At the SCAN+rVV10 level, SnSTe (P3m1, no. 156) shows a calculated band gap E_g of 0.0 eV.

According to r2SCAN+D3(BJ), C2H6Hg (P21/c) (at 1.5 GPa) has a cell volume per atom of 9 Å3/atom.

In experiments on WSe2 (P63/mmc), the smallest direct gap is 1.69 eV (0 K, reflectance of the A exciton). At the rev-vdW-DF2 level, tungsten selenide (WSe2) (P-6m2, no. 187) shows a calculated min. direct gap of 1.581 eV.

At the PET-OMat-S (machine-learned potential) level, strontium lithium selenide (SrLi2Se2) (C2/c, no. 15) (remark: without LO-TO splitting) shows a highest-frequency Γ mode without LO–TO splitting of 436 cm^-1.

At the MS-B86bl level, monoclinic NbGdO4 shows a magnetization M of 1.2 μB/atom.

According to r²SCAN, Ga2InNAsP (Pm, no. 6) has a cell volume per atom of 19 Å3/atom.

At the MACE-MPA-0 (machine-learned potential) level, ordered PbGe0.25Si1.75 (P3m1, no. 156) (at 8 GPa) shows a cell volume per atom of 23 Å3/atom.

According to rVV10, VTiS2Se2 (P-6m2, no. 187) has an elastic modulus C13 of 15.69 GPa, an elastic modulus C33 of 48.48 GPa, an elastic modulus C44 of 5.90 GPa, a largest atomic spin magnetic moment of 0.841 μB and a ν_H of 0.316.

At the r²SCAN level, RaCr2Bi2 intermetallic (I4/mmm, no. 139) (+2% biaxial strain in the (110) plane) shows a cell volume per atom of 31 Å3/atom.

At the HSE level, Co2P (I4/mmm) shows a Voigt–Reuss–Hill shear modulus of 131.8 GPa, an isotropic Young's modulus in the Voigt–Reuss–Hill (VRH) scheme of 337.8 GPa, a ν_H of 0.282, a longitudinal sound velocity v_l (polycrystalline) of 7.558 km/s, a shear sound speed (polycrystalline) of 4.167 km/s and a Debye temperature Θ_D from the average sound velocity of 624.4 K.

At the HSE level, L12 Cu3Ag (remark: doubtful) shows a Fermi-surface average of v_F of 11.78 10⁵ m/s.

At the PET-OMat-S (machine-learned potential) level, CrMg4STe4 (I-4, no. 82) (remark: doubtful: it relaxed to a cell whose proportions differ from the given one's by over 8%) shows an elastic modulus C44 of 13.80 GPa, a ν_H of 0.401, a longitudinal sound velocity v_l (polycrystalline) of 3.645 km/s, a shear sound speed (polycrystalline) of 1.479 km/s and a Debye temperature Θ_D from the average sound velocity of 158.3 K.

According to GGA-PBEsol, ordered Cd0.25Zn0.75O (R-3m, no. 166) (-2% biaxial strain in the (0001) plane) has a median of the energy distribution of optical transitions of 6.523 eV, an E(ε) − E(0) of 7.846 meV/atom and an average in-plane stress (tensile positive) of -5.878 GPa.

At the vdW-DF-C09 level, RuIrAg3Al5 (Cm) shows a calculated band gap E_g of 0.0 eV.

At the HSE level, MgCd2Sc6Ga3 intermetallic (C2/m, no. 12) shows a cell volume per atom of 20 Å3/atom.

At the OFR2 level, Na2YSbO4 (P2/m) shows an orientationally averaged effective hole mass (harmonic average) of 0.965 m₀.

At the r²SCAN level, lanthanum copper silver silicide (LaCuAg3Si2) (Amm2, no. 38) (-3% biaxial strain in the (001) plane) shows a cell volume per atom of 18 Å3/atom.

According to revTPSS, GeC (P63/mmc, no. 194) has a calculated min. direct gap of 0.707 eV.

At the PET-OMat-S (machine-learned potential) level, Pd2Co13 intermetallic (P-1, no. 2) shows an E_form of 0.0 eV atom⁻¹.

At the r²SCAN level, HfRhCoGa intermetallic (F-43m, no. 216) (+2.4% shear strain between [110] and [001]) shows a magnetization M of 0.3 μB/atom.

At the Stillinger-Weber (force field) level, cadmium mercury zinc telluride (CdHgZn4Te6) (P3m1, no. 156) shows a K_0 of 49 GPa.

According to optB88-vdW, NiIn4 (Im-3m) has an E_form of 0.0 eV atom⁻¹.

According to PET-OMAD-S (machine-learned potential), Sc5PdIn4 (P4/mmm) has an elastic modulus C44 of 54.18 GPa, a ν_H of 0.300, a longitudinal sound velocity v_l (polycrystalline) of 4.369 km/s, a shear sound speed (polycrystalline) of 2.337 km/s and a Debye temperature Θ_D from the average sound velocity of 282.6 K.

As measured, CaSnN2 (R-3m) has a band gap of 2.3 eV (UV-vis diffuse reflectance). According to MGGAC, calcium tin nitride (CaSnN2) (P4/nmm, no. 129) has a calculated min. direct gap of 1.899 eV.